DFT results

Calculations on Pt₃Ni₅ [P4/mmm, tetragonal] with BEEF-vdW yield an atomic volume of 13 A^3/atom. Calculations on Mg₂CdZn₂Se₅ [I4̄m2, tetragonal] (+2.4% uniaxial strain along [100]) with DFT-HSE06 yield an atomic volume of 26 A^3/atom. With r2SCAN+D3(BJ)-ATM, we obtain for Pt₅Ag₃ [Amm2, orthorhombic] an electronic DOS in a window of about ±0.2 eV centered on the Fermi energy of 0.756 states/eV per atom. With PBEsol+DMFT, we obtain for LaFeNb₂O₇Cl [P4/mmm, tetragonal] a largest local d moment surviving at long times in the paramagnet of 3.836 Bohr magnetons and a largest instantaneous d-electron local moment of 3.863 Bohr magnetons. Calculations on Ni₄AgPdSn₈ [C2/m, monoclinic] with DFT-HSE06 yield a calculated band gap of 0.0 eV. Calculations on C₅H₄Br₂OS₂ [C2/c, monoclinic] (at 2 GPa) with HLE16 yield a harmonic mean of the directional hole effective masses of 1.237 m₀. With HISS, we obtain for rock-salt niobium monocarbide [Fm3̄m, cubic] (+3.38% shear strain between [110] and [001]) a strain energy E_s of 8.954 meV atom⁻¹ and a tangential stress of 7.239 GPa. Calculations on Ti₅W₃CN₃ [Imm2, orthorhombic] (at 2 GPa) with DFT-r2SCAN yield a calculated band gap of 0.0 eV. Calculations on cesium tetrafluoroantimonate(III) (CsSbF₄) [C2, monoclinic] (on the lattice of CsAsF4) with DFT-r2SCAN yield a m_e* of 1.21 m₀. Calculations on Fe3Ge2 [R-3m] (spins up-up-down) with TASK yield a magnetic moment per atom of 0.5 μB per atom. As measured, Fe1.5Ge (alloy, Ni2In type, P63/mmc) has a saturation moment per atom of 0.84 μB. Calculations on HfNbF₆ [Fm3̄m, cubic] with DFT-r2SCAN yield an atomic volume of 18 A^3/atom. With DFT-r2SCAN, we obtain for Mg₂Sc₆O [Fm3̄m, cubic] an electronic DOS in a window of about ±0.2 eV centered on the Fermi energy of 0.936 states/eV per atom. With MS0, we obtain for strontium squarate (SrC₄O₄) [I4₁/amd, tetragonal] (remark: doubtful: it includes the strain energy of another functional's geometry) a formation energy per atom of -1.2 eV per atom. Calculations on SrPb2Te3 [P-3m1] with SCAN yield an atomic volume of 36 A^3/atom. Calculations on carbon dioxide (CO₂) [P4₂/mnm, tetragonal] (started as P42/mnm) with rVV10 (remark: doubtful: two programs disagree under rVV10) yield an atomic volume of 14 A^3/atom. Experiment gives CO2 (Pa-3) a volume of 14.82 Å³/atom (150 K, diffraction). With PET-MAD-S 1.6 (machine-learned potential), we obtain for CrB-type vanadium monoboride an atomic volume of 9 A^3/atom. Experimentally, VB (Cmcm) has a volume of 9.43 Å³/atom (diffraction). With r2SCAN-L, we obtain for NbPt₂Se₅Te [P3m1, trigonal] an electronic DOS in a window of about ±0.2 eV centered on the Fermi energy of 0.356 states/eV per atom. Calculations on Mg₂Ni₂Al [Immm, orthorhombic] (+2.25% shear strain between [001] and [100]) with DFT-r2SCAN yield an avg. NN distance r_NN of 2.485 Å, a smallest first-neighbour distance of aluminum of 2.347 Å and a longest Al bond length in the first coordination shell of 2.347 Å. Calculations on RbKAg₂Te₂ [P3̄m1, trigonal] with DFT-r2SCAN yield a harmonic mean of the directional hole effective masses of 0.182 m₀. With AM05, we obtain for Sc2GeO5 [C2/c] (+2% uniaxial strain along [010], other dimensions held) a calculated smallest valence-to-conduction band gap at the same k-point of 4.239 eV. With mBEEF, we obtain for LaIr₂Zn₂ [I4/mmm, tetragonal] (+3.6% shear strain between [100] and [001]) an electronic DOS in a window of about ±0.2 eV centered on the Fermi energy of 0.434 states/eV per atom. With DFT-r2SCAN, we obtain for Mn₃Pt₄Cu [P4/mmm, tetragonal] (remark: not the ground state; doubtful: it relaxed to a cell whose proportions differ from the given one's by over 8%) a min. optical phonon freq. at Γ (imag. as negative) of 61.06 cm-1. With SevenNet-0 (machine-learned potential), we obtain for Y2Pt3Pd3 [Pmmm] (+3% biaxial strain in the (001) plane, other dimensions held) a strain energy E_s of 27.56 meV atom⁻¹ and an average in-plane normal stress (+ tensile, − compressive) of 7.657 GPa. Calculations on C₁₄H₁₀N₄ [P1̄, triclinic] with TASK (remark: doubtful) yield a harmonic mean of the directional hole effective masses of 2.445 m₀.